H3BO3 (P32): calculated and measured properties

Volume. Calculations give 8.71 Å³/atom with r2SCAN+rVV10. Experiment gives 9.79 Å³/atom (297 K, diffraction).